{"compound": "Sc₂TeS₂", "space_group": "Fddd", "method": "r²SCAN", "formation energy from the elements [eV/atom]": -1.91}
{"compound": "FeIr₈", "space_group": "I4/mmm", "method": "r²SCAN", "formation energy from the elements [eV/atom]": -0.03}
{"compound": "CaFe₄Al₈", "space_group": "I4/mmm", "method": "r²SCAN", "formation energy from the elements [eV/atom]": -0.30}
{"compound": "Co8GeSi2", "space_group": "Immm", "method": "r²SCAN", "formation energy from the elements [eV/atom]": -0.10}
{"compound": "TiV₃O₉", "space_group": "P2₁", "method": "r2SCAN+U", "formation energy from the elements [eV/atom]": -2.54}
{"compound": "Mn₅Ga₃Ge₂", "space_group": "Cmcm", "method": "r²SCAN", "formation energy from the elements [eV/atom]": -0.12}
{"compound": "CaLaCrTiO₆", "space_group": "Pc", "method": "r2SCAN+U", "formation energy from the elements [eV/atom]": -3.33}
{"compound": "FeRh3Al4", "space_group": "Im-3m", "method": "r²SCAN", "formation energy from the elements [eV/atom]": -0.91}
{"compound": "triclinic Mn₄Al₁₁", "method": "PBEsol", "formation energy from the elements [eV/atom]": -0.26, "experiment": "formation enthalpy -318.1 kJ/mol"}
{"compound": "Y4Rh7As6", "space_group": "Im-3m", "method": "r²SCAN", "formation energy from the elements [eV/atom]": -1.10}
{"compound": "Li₂SnGeS₄", "space_group": "I4̄2m", "method": "r²SCAN", "formation energy from the elements [eV/atom]": -0.86}
{"compound": "Ag₂MgSnSe₄", "space_group": "P4̄2m", "method": "r²SCAN", "formation energy from the elements [eV/atom]": -0.57}
{"compound": "Magnéli phase tetravanadium heptoxide", "method": "r2SCAN+U", "formation energy from the elements [eV/atom]": -2.51, "experiment": "formation enthalpy -2657 kJ/mol (298 K)"}
{"compound": "cubic cobalt hexafluorozirconate", "space_group": "Fm3̄m", "method": "r²SCAN", "formation energy from the elements [eV/atom]": -3.34}
{"compound": "zinc-blende BP", "space_group": "F-43m", "method": "r2SCAN+U+rVV10", "formation energy from the elements [eV/atom]": -0.49, "experiment": "formation enthalpy -115.5 kJ/mol (cubic, 298 K)"}
{"compound": "Sr₄Ac", "space_group": "R3̄m", "method": "r²SCAN", "formation energy from the elements [eV/atom]": 0.02}
{"compound": "EuIr₂Ge₂", "space_group": "I4/mmm", "method": "r²SCAN", "formation energy from the elements [eV/atom]": -0.78}
{"compound": "AlSiCN", "space_group": "Pca2₁", "method": "r²SCAN", "formation energy from the elements [eV/atom]": -0.91}
{"compound": "Nd₃Ni₂Al₅", "space_group": "Immm", "method": "r²SCAN", "formation energy from the elements [eV/atom]": -0.40}
{"compound": "SrPd2Pb2", "space_group": "C2/m", "method": "r²SCAN", "formation energy from the elements [eV/atom]": -0.56}
{"compound": "CaPb", "space_group": "P4/mmm", "method": "r2SCAN+rVV10", "formation energy from the elements [eV/atom]": -0.67, "experiment": "formation enthalpy -119.7 kJ/mol"}
{"compound": "Na₄CuO₃", "space_group": "Cc", "method": "r2SCAN+U+rVV10", "formation energy from the elements [eV/atom]": -1.28}
{"compound": "double perovskite Nd₂NiMnO₆", "method": "r2SCAN+U", "formation energy from the elements [eV/atom]": -2.80}
{"compound": "NbNiAl", "space_group": "Amm2", "method": "r²SCAN", "formation energy from the elements [eV/atom]": -0.47}
{"compound": "CaBeO₂", "space_group": "I4̄2d", "method": "r²SCAN", "formation energy from the elements [eV/atom]": -2.92}
{"compound": "K₂Na₄Zn₂O₅", "space_group": "P4₂/mnm", "method": "r2SCAN+rVV10", "formation energy from the elements [eV/atom]": -1.48}
{"compound": "NdSb", "space_group": "Fm-3m", "method": "r²SCAN", "formation energy from the elements [eV/atom]": -1.45, "experiment": "formation enthalpy -58.8 kcal/mol (NaCl type)"}
{"compound": "Zn₂GeS₄", "space_group": "I4̄2m", "method": "HSE06", "formation energy from the elements [eV/atom]": -0.71}
{"compound": "Cu₂ZrIn", "space_group": "Fm3̄m", "method": "r²SCAN", "formation energy from the elements [eV/atom]": -0.28}
{"compound": "Li₂SnS₃", "space_group": "C2/c", "method": "r2SCAN+rVV10", "formation energy from the elements [eV/atom]": -1.07}
{"compound": "Fe₂Si₃", "space_group": "P3̄m1", "method": "r²SCAN", "formation energy from the elements [eV/atom]": -0.17}
{"compound": "gamma-cobalt metavanadate", "method": "HSE06", "formation energy from the elements [eV/atom]": -2.20}